Ga₂MoSi in #5 / r2SCAN meta-GGA / density ρ 6.93 g/cm³ / energy relative to competing phases 127 meV per atom / cohesive energy per atom 4.15 eV atom⁻¹ / density of states at the Fermi level 0.45 per eV per atom
PdTaY₂S₆ in #14 / r2SCAN+rVV10 (remark: the magnetic order is undecided) / maximum atomic magnetic moment μ_max 0.13 Bohr magnetons / saturation magnetic polarisation Js 0.00 T / abs((N_↑ − N_↓)/(N_↑ + N_↓)) at EF 0.00 % / ferromagnetic stabilization energy relative to the lowest competing magnetic order 0.0 meV per magnetic atom
NiTaB in #59 / r2SCAN meta-GGA / formation energy per atom -0.62 eV atom⁻¹
ZnAuTi₂Sb₃ in #127 / r2SCAN+rVV10 / formation energy per atom -0.29 eV atom⁻¹
MoBaS₃ in #174 / r2SCAN meta-GGA / V/N 27.7 A^3/atom
NiPrGe₃(131) in #65, nonmagnetic calculation / r2SCAN meta-GGA / workfunction 3.86 eV
Cu₃CaGe₄O₁₂ in #204 / r2SCAN meta-GGA / modulus of elasticity in shear 140 GPa / Young's modulus 350 GPa
GaIn₃Rh₂Co₆Ti₄ in #166 / r2SCAN meta-GGA / formation energy per atom -0.43 eV atom⁻¹
MoBiO₄ in #15 / a test of r2SCAN's magnetic order (no splitting calculated) (remark: not an altermagnet) / mean AM spin splitting at the HSE06 level 0.000 eV
SnCoY₂O₆ in #166 / r2SCAN+U+rVV10 / formation energy per atom -2.59 eV atom⁻¹
Nb₄Gd₃O₃ in #11 / r2SCAN meta-GGA / formation energy per atom -1.76 eV atom⁻¹
Al₂BaGe in #12 / r2SCAN meta-GGA / density ρ 4.31 g/cm³ / energy relative to competing phases 49 meV per atom / cohesive energy per atom 3.68 eV atom⁻¹ / density of states at the Fermi level 0.43 per eV per atom
AlMnSi in #123 / r2SCAN meta-GGA / magnetic moment 0.00 Bohr magnetons per atom
AgCu₂Mg in #99 / r2SCAN meta-GGA / V/N 14.7 A^3/atom
LiIn3 in Pnma, (102) surface / r2SCAN meta-GGA / γ_surf 0.45 J/m^2
TiZnSb₂O₆ in #2 / r2SCAN+rVV10 / V/N 13.5 A^3/atom
MgCu₂GeSe₄ in #7 / r2SCAN+rVV10 / formation energy per atom -0.56 eV atom⁻¹
Mn₂Li₆ON₂S(203) in #99 / r2SCAN meta-GGA (remark: may be polar) / γ_surf 0.65 J/m^2
Cu3TiO4 in C2/m / r2SCAN+U / bulk modulus 109 GPa
VCu in Cmmm / r2SCAN meta-GGA / V/N 12.3 A^3/atom
CrSBr in P-3m1 / r2SCAN+rVV10 (remark: the magnetic order is undecided) / maximum atomic magnetic moment μ_max 2.80 Bohr magnetons / saturation magnetic polarisation Js 0.55 T / ferromagnetic stabilization energy relative to the lowest competing magnetic order 0.2 meV per magnetic atom [observed: CrSBr (orthorhombic FeOCl-type, Pmmn): ordered moment = 3.09 μB (for Cr, 1.8 K, neutron powder diffraction); CrSBr (orthorhombic layered van der Waals, Pmmn): saturation moment per atom = 0.9167 μB (single crystal, in a saturating field, magnetization)]
Ge in #4 / r2SCAN meta-GGA / density ρ 5.76 g/cm³ / energy relative to competing phases 181 meV per atom / cohesive energy per atom 3.70 eV atom⁻¹ [observed: Ge (Fd-3m): cohesive energy = 372 kJ/mol (bulk heat of sublimation); Ge (fcc, Fd-3m): density = 5.32 g/cm³ (293 K)]
MoFeY₂O₆ in #14 / r2SCAN+U / maximum atomic magnetic moment μ_max 3.95 Bohr magnetons / saturation magnetic polarisation Js 0.20 T / ferromagnetic stabilization energy relative to the lowest competing magnetic order -129 meV per magnetic atom
Ag₆MnO₂ in #164 / r2SCAN+rVV10 / maximum atomic magnetic moment μ_max 2.89 Bohr magnetons / saturation magnetic polarisation Js 0.00 T / abs((N_↑ − N_↓)/(N_↑ + N_↓)) at EF 0.00 % / ferromagnetic stabilization energy relative to the lowest competing magnetic order -48.7 meV per magnetic atom
SnZnCu₆ in #141 / r2SCAN meta-GGA / density ρ 9.05 g/cm³ / energy relative to competing phases 43 meV per atom / cohesive energy per atom 3.51 eV atom⁻¹ / density of states at the Fermi level 0.26 per eV per atom
Cu₂PtCo₂ in #51 / r2SCAN meta-GGA / calculated band-gap energy 0.00 eV
Rb2PuCl6 in Fm-3m / HSEsol / formation energy per atom -2.12 eV atom⁻¹
Ir₂Th₆O₈H₉ in #83 / r2SCAN+rVV10 / magnetic moment 0.00 Bohr magnetons per atom
Fe₂SrOS₂ in #59 / r2SCAN meta-GGA / density ρ 4.13 g/cm³ / energy relative to competing phases -7 meV per atom / cohesive energy per atom 4.79 eV atom⁻¹
Ta₂Hf₂MgC₂ in #139 / r2SCAN meta-GGA / density ρ 11.71 g/cm³ / energy relative to competing phases 49 meV per atom / cohesive energy per atom 7.11 eV atom⁻¹ / density of states at the Fermi level 0.51 per eV per atom
V3PdAu2 in Pmmn / r2SCAN meta-GGA / modulus of elasticity in shear 55 GPa / Young's modulus 144 GPa
TcTi₂O₆ in #162 / HSE06 hybrid DFT / calculated minimum direct energy gap 2.64 eV